{"compound": "HfSi2O6", "space_group": "C222", "system": "under an applied pressure of 10 GPa", "method": "MACE-MPA-0 (machine-learned potential)", "volume [Å³ per atom]": 15.5}
{"compound": "TaN", "space_group": "P-62m", "system": "+2% uniaxial strain along [1-100]", "method": "GGA-PBEsol", "volume [Å³ per atom]": 11.4, "experiment": "unstrained TaN (P-62m): volume 11.34 Å³/atom (diffraction)"}
{"compound": "InPt9TiHf", "space_group": "I4/mmm", "system": "under an applied pressure of 4 GPa", "method": "SevenNet-0 (machine-learned potential)", "volume [Å³ per atom]": 15.9}
{"compound": "C10H8As3O6V", "space_group": "C2", "method": "rVV10", "volume [Å³ per atom]": 13.0}
{"compound": "Mo2WTaS8", "space_group": "P3m1", "method": "r2SCAN+D3(BJ)", "volume [Å³ per atom]": 18.3}
{"compound": "Hg2Mg5Se3Te4", "space_group": "R3m", "method": "HSE06", "volume [Å³ per atom]": 31.0}
{"compound": "Ga8Se5S3", "space_group": "P3m1", "system": "under an applied pressure of 1 GPa", "method": "HSE06+D3", "volume [Å³ per atom]": 22.9}
{"compound": "C11H12FIN4O3", "space_group": "P1", "system": "at 1 GPa", "method": "rVV10", "volume [Å³ per atom]": 9.3, "experiment": "C11H12FIN4O3 (P1) at ambient pressure: volume 10.30 Å³/atom (293 K, diffraction)"}
{"compound": "potassium uranate", "space_group": "I4/mmm", "method": "LDA+U+SOC", "volume [Å³ per atom]": 16.9, "experiment": "volume 17.62 Å³/atom (diffraction)"}
{"compound": "RhCs2Cl2Br4", "space_group": "I4/mmm", "method": "SevenNet-0 (machine-learned potential)", "volume [Å³ per atom]": 36.0}
{"compound": "Zn2Hg2S3Te", "space_group": "R3m", "system": "-1% biaxial strain parallel to (11-20)", "method": "r²SCAN", "volume [Å³ per atom]": 24.5}
{"compound": "WV2Ti", "space_group": "Immm", "system": "-3% biaxial strain parallel to (100)", "method": "r²SCAN", "volume [Å³ per atom]": 14.4}
{"compound": "NiPtCoRu3", "space_group": "P4mm", "method": "GGA-PBEsol", "volume [Å³ per atom]": 12.7}
{"compound": "NiRu7", "space_group": "Fm-3m", "method": "r²SCAN", "volume [Å³ per atom]": 13.3}
{"compound": "AlW6Mo", "space_group": "R-3m", "method": "EAM (force field)", "volume [Å³ per atom]": 16.3}
{"compound": "Co4Ti3", "space_group": "I4/mmm", "method": "BEEF-vdW", "volume [Å³ per atom]": 13.3}
{"compound": "δ-molybdenum mononitride", "space_group": "P63mc", "system": "under an applied pressure of 20 GPa", "method": "r²SCAN", "volume [Å³ per atom]": 9.6, "experiment": "MoN (P63mc) at ambient pressure: volume 10.01 Å³/atom (diffraction)"}
{"compound": "V3WO8", "space_group": "Cmmm", "system": "+1% biaxial strain parallel to (001)", "method": "GGA-PBEsol", "volume [Å³ per atom]": 10.2}
{"compound": "Ti2Rh", "space_group": "I4/mmm", "system": "+1.5% uniaxial strain along [001]", "method": "r²SCAN", "volume [Å³ per atom]": 15.3}
{"compound": "ZrHf7C2N2", "space_group": "Pmm2", "method": "GGA-PBEsol", "volume [Å³ per atom]": 15.6}
{"compound": "InScSi2", "space_group": "P-3m1", "method": "r²SCAN", "volume [Å³ per atom]": 19.9}
{"compound": "Nb2Mo2Cr6CoNi", "space_group": "P2/m", "method": "MACE-MPA-0 (machine-learned potential)", "volume [Å³ per atom]": 13.3}
{"compound": "Rh2PbS6", "space_group": "P-31m", "method": "GGA-PBEsol", "volume [Å³ per atom]": 18.7}
{"compound": "Pb3Zn2S5", "space_group": "I-4m2", "method": "GGA-PBEsol", "volume [Å³ per atom]": 27.2}
{"compound": "V2C", "space_group": "I4/mcm", "method": "GGA-PBEsol", "volume [Å³ per atom]": 9.6, "experiment": "V2C (Pbcn): volume 10.99 Å³/atom (diffraction)"}
{"compound": "FeLa2LiO6", "space_group": "R-3", "system": "uniaxially strained by +1.5% along [0001]", "method": "GGA-PBEsol", "remark": "not the ground state", "volume [Å³ per atom]": 11.0}
{"compound": "Hg2Zn6S6TeSe", "space_group": "Imm2", "system": "+0.8% biaxial strain parallel to (001)", "method": "GGA-PBEsol", "volume [Å³ per atom]": 22.2}
{"compound": "Ag4LaBa3", "space_group": "R-3m", "method": "GGA-PBEsol", "volume [Å³ per atom]": 30.2}
{"compound": "VNa3Te4", "space_group": "I-43m", "method": "r2SCAN+D3(BJ)-ATM", "volume [Å³ per atom]": 30.0}
{"compound": "ZnCu2SiS2Se2", "space_group": "Fmm2", "system": "under an applied pressure of 4 GPa", "method": "r²SCAN", "volume [Å³ per atom]": 18.6}
{"compound": "Co2ZrSb", "space_group": "P63/mmc", "method": "GGA-PBEsol", "volume [Å³ per atom]": 15.2}
{"compound": "Pt3TcO6", "space_group": "Cmmm", "system": "+3% biaxial strain parallel to (010)", "method": "r²SCAN", "volume [Å³ per atom]": 11.7}